DFT results

| Crystal | Space group | Functional | Remark | Result | measured |
|---|---|---|---|---|---|
| LiSn intermetallic | P2/m | PBEsol with the coupling to phonons | - | γ 1.99 mJ/(mol K²) | - |
| lutetium tantalum rhenium nitride Lu2TaReN6 | Pc | r²SCAN+rVV10 | - | static relative permittivity 66 | - |
| bromine monochloride (BrCl) | Cmcm | vdW-DF2 | - | net spin moment 0.0 μ_B/atom | - |
| cesium lanthanum zinc iodide CsLa2Zn4I2 | I4/mmm | the learned potential PET-MAD, at its own relaxed structure and not DFT's | - | MLIP-relaxed volume 28.63 Å³ per atom; E_f (MLIP energies, MLIP-relaxed geometries) -0.825 eV per atom; ML-potential decomposition energy (negative if stable, all structures relaxed with the same potential) 114 meV/atom | - |
| AgYS2 | Fd-3m | r2SCAN | - | volumetric mass density 5.00 g/cm3; signed distance to the hull of all other phases (positive above) 44 meV/atom; cohesive energy (E_coh) 4.75 eV per atom | - |
| tetragonal lead titanate | P4mm | r2SCAN | without LO-TO splitting | maximum zone-center phonon frequency (no LO-TO splitting) 741 1/cm | highest zone-centre phonon = 626.8 cm⁻¹ (tetragonal perovskite, ceramic, 300 K, unpolarised Raman) |
| titanium niobium germanide TiNb2Ge2 | Cmmm | r2SCAN | - | net spin moment 0.0 μ_B/atom | - |
| LiBeSb | R3m | r²SCAN+rVV10 | - | volumetric mass density 4.54 g/cm3; signed distance to the hull of all other phases (positive above) 9 meV/atom; cohesive energy (E_coh) 3.10 eV per atom | - |
| germylrubidium (RbGeH3) | P21/m | at 0 K, the Pockels tensor | - | maximum r_ij^S 0.00 pm/V; clamped n³r/ε in the optimal direction (ε parallel to the applied field) 0.00 pm/V; highest clamped EO figure of merit n³r 0.00 pm/V | - |
| lutetium palladium germanide LuPdGe | P-62m | r²SCAN, for the best-conducting or the mean polarisation | - | E_pl of the lowest plasmon mode (best-conducting or average polarization) 15.68 eV | - |
| Ba2Al2GeSi | Pmm2 | anisotropic Eliashberg theory in PBEsol | - | superconducting transition temperature from anisotropic Eliashberg theory 6.6 K | - |
| nickel aluminum silicide NiAlSi | F-43m | r2SCAN | - | net spin moment 0.0 μ_B/atom | - |
| ThTl3 | Pm-3m | r2SCAN | - | intrinsic resistivity at 300 K 13 μΩ-cm | - |
| Sn2SbTe | R-3m | r2SCAN | - | solar absorptivity of a planar surface 26 %; −Re(ε)/Im(ε) at a wavelength of 250 nm 1.09; R at 250 nm 52 %; visible light transmittance of a film 10 nm thick 12 %; reflectance contrast between polarisations at 250 nm 6 points | - |
| sodium molybdenum oxide NaMo2O6 | Fm-3m | r2SCAN | - | photon-energy span of the optically clear window above the lowest-lying plasmon mode 0.97 eV; hyperbolic bandwidth 0.00 eV; chroma C* 32; CIELAB lightness 37; red–green coordinate a* -2; b* component in CIE L*a*b* color space -32 | - |
| Mn2Pd4InSn intermetallic | R-3m | r²SCAN, from the Fermi surface | - | average unscreened plasma frequency 6.28 eV | - |